Task: estimate the r²SCAN result for Ge23Si4 (Fd-3m).
Answer: electronic permittivity 15.37

Task: estimate the r²SCAN result for La3AlO6 (Cmc21).
Answer: electronic permittivity 3.90, lowest optical vibration at Γ 66 cm⁻¹, highest vibration at Γ, with the longitudinal shift 758 cm⁻¹ and mean frequency of the polar vibrations 191 cm⁻¹

Q: What does r²SCAN give for RbN3 (C2/m)?
A: The electronic permittivity is 2.56.

Task: estimate the r²SCAN result for NaAsS2 (C2/c).
Answer: electronic permittivity 6.48, lowest optical vibration at Γ 39 cm⁻¹ and highest vibration at Γ, with the longitudinal shift 385 cm⁻¹

As measured, SnS (Pnma) has an electronic permittivity of 14 (single crystal, along c, 300 K, oscillator fit to polarised far-infrared reflectivity).
Q: What does r²SCAN give for β-SnS?
A: The electronic permittivity is 16.59.

Task: estimate the r²SCAN result for Rb2Zn3Te4 (C222).
Answer: electronic permittivity 5.88

Task: estimate the r²SCAN result for cubic perovskite CsCaBr3.
Answer: electronic permittivity 2.91

Q: What does r²SCAN give for Tl2ThSn2Te5 (C2/m)?
A: The electronic permittivity is 15.43.

Q: What does r²SCAN give for KIO3 (R3c)?
A: The electronic permittivity is 3.29, the lowest optical vibration at Γ is 32 cm⁻¹, the highest vibration at Γ, with the longitudinal shift is 811 cm⁻¹ and the mean frequency of the polar vibrations is 59 cm⁻¹.

Task: estimate the r²SCAN result for CsVTeO6 (C2).
Answer: electronic permittivity 4.69, lowest optical vibration 53 cm⁻¹, highest vibration at Γ, with the longitudinal shift 962 cm⁻¹, largest principal Born charge of V 9.26 e and largest principal refractive index 2.25

Q: What does r²SCAN give for RbGeBr3 (Pna21)?
A: The electronic permittivity is 4.06.

Q: What does r²SCAN give for KNbB2O6 (Cc)?
A: The electronic permittivity is 3.26.